Pb3Se2Te (P-6m2, No. 187)
functional: PBEsol
density: 6.755 g/cm3
mean nearest-neighbor separation: 3.025 angstrom
a: 5.272 angstrom
unit-cell parameter c: 18.53 angstrom
average Pb-site bond length (4 nearest neighbors): 3.047 angstrom

AlB2-type ScB2
functional: PBEsol
density: 3.749 g/cm3
mean nearest-neighbor separation: 2.039 angstrom
a: 3.126 angstrom
unit-cell parameter c: 3.484 angstrom
average Sc-site bond length (12 nearest neighbors): 2.508 angstrom
measured: density = 3.665 g/cm³ (AlB2 type, calculated from lattice constants, X-ray), a = 3.15, c = 3.504 Å (single crystal, 213 K, single-crystal X-ray diffraction)